Simulation summary

At the BSE on r2SCAN level, tetragonal BaMg(O₂)₂ in P4/mmm shows an oxygen K-edge XANES linear dichroic signal of 15.47 Mb and a BSE core-exciton binding energy of the first O K-edge peak of 3.2 eV.
According to r2SCAN, a (0 0 1)-oriented orthorhombic Cr₄C₃N surface in Fmm2 (spin polarization neglected) has a specific surface energy of 3.3 J m⁻².
According to strained cells' stresses (r2SCAN+rVV10), orthorhombic SnTe in Pnma (temperature: 600, bands: hse06, carriers: electrons, doping: 19) has a P-wave modulus (AMSET input) of 46 GPa.
At the r2SCAN level, a (1 1 1)-oriented orthorhombic VRuB₄ surface in Pmmn shows a specific surface energy of 2.9 J m⁻².
According to isotropic Eliashberg theory in r2SCAN, tetragonal NbTcN in P4/nmm (spin-orbit: if heavy) has a superconducting transition temperature from isotropic Eliashberg theory of 5.0 K.
According to r2SCAN, cubic Ru₂TiGe in Fm-3m (remark: without scattering by electrons) has a κL along a at 300 K (BTE, r2SCAN) of 26.34 W/(m·K), a r2SCAN lattice thermal conductivity κL in the b direction at 300 K from the phonon Boltzmann equation of 26.34 W/(m·K), a c-axis phonon thermal conductivity κph at T = 300 K (Boltzmann transport equation, r²SCAN meta-GGA) of 26.34 W/(m·K), a direction-averaged phonon thermal conductivity of the isotopically pure crystal at 300 K from the Boltzmann transport equation with r2SCAN of 33.58 W/(m·K) and a lattice contribution to the thermal conductivity at 300 K, maximized over direction (Boltzmann equation, r2SCAN functional) of 26.34 W/(m·K). Experimentally, it has a thermal conductivity of 11.2 W/(m K) (polycrystal, 300 K, less the electrons' part, PPMS thermal transport).
At the r2SCAN level, a (0 0 1)-oriented monoclinic Na₃Mg₃Sc₃TeSe₈ surface in Cm (remark: may be polar) shows a specific surface energy of 1.0 J m⁻².
According to r2SCANh, orthorhombic PtSbAs in Pca2₁ has a heat of formation of -0.6 eV/atom.
According to DD-RSH-CAM with spin-orbit coupling, rhombohedral TlYS₂ in R-3m has a calculated energy by which the lowest direct gap exceeds the band gap with the DD-RSH-CAM functional of 1.20 eV.
According to r2SCAN, hexagonal WGe₂ in P6₂22 has a heat of formation of 0.2 eV/atom.
According to HSE06, monoclinic Al₄Ti₃O₁₂ in C2/m has an atomic volume of 10 Å³ per atom.
According to r2SCAN, hexagonal InNb₆N₃ in P6₃/mmc has a modulus of rigidity (G) of 95 GPa and a tensile modulus of 248 GPa.
According to r2SCAN+rVV10, the (111) surface of antifluorite Li2Te in Fm-3m has an ionization potential (IP) of 4.7 eV.
According to Meep, on r2SCAN with the gap of HSE06, rhombohedral BiSiSe₃ in R-3 has a polarization extinction ratio (PER) of the wire grid at 365 nm of 47.8 dB and a transmission of the wire grid at 365 nm of 55 %.
According to r2SCAN, monoclinic Ge₅Se₆ in C2/m has a current spin polarisation (positive for majority spin) of 0.00 %, a smallest principal value of the plasma frequency tensor of 2.74 eV, an intraband plasma frequency maximised over crystal directions of 3.06 eV, an electron mean free path–resistivity product λρ_0 of 28.3 10⁻¹⁶ Ω m², a (ρλ)_min (best transport axis) of 25.6 10⁻¹⁶ Ω m² and a ρ × λ (worst-case axis) of 31.5 10⁻¹⁶ Ω m².
At the r2SCAN level, hexagonal SiP in P6₃/mmc shows a magnetic moment of 0.0 Bohr magnetons per atom.
At the r2SCAN+rVV10 level, rhombohedral Tl₂TaNb₂S₆ in R32 shows a magnetic moment of 0.0 Bohr magnetons per atom.
According to r2SCAN, orthorhombic BaFeN₃ in Amm2 has a heat of formation of -0.3 eV/atom.
According to HSE06, TlCu2SbS4 in C2221 has a heat of formation of -0.3 eV/atom.
At the HSE06 level, Zn4H2SCl4 in I41/amd shows a calculated smallest direct gap of 4.83 eV, a D_calc of 2.79 g/cm3 and a formation energy ΔEcp relative to the most competing phases of 45 meV/atom.
At the HSE06, with r2SCAN's spin-orbit correction level, monoclinic MgSn₂O₅ in C2/c shows a calculated energy gap of the photodiode's absorbing layer of 3.91 eV.
According to r2SCAN+rVV10, Ge4Te3S in R3m has a calculated energy gap of 0.2 eV.
At the r2SCAN level, cubic DyMgNi₄ in F-43m (remark: 4f moments left out; the magnetic order is undecided) shows a magnetic moment of 0.0 Bohr magnetons per atom.
According to r2SCAN+rVV10, trigonal Ni₂AlGe₂ in P3m1 has an increase in Raman shift of the highest-energy Raman-allowed mode under a linear compression of 1% of 21.3 1/cm.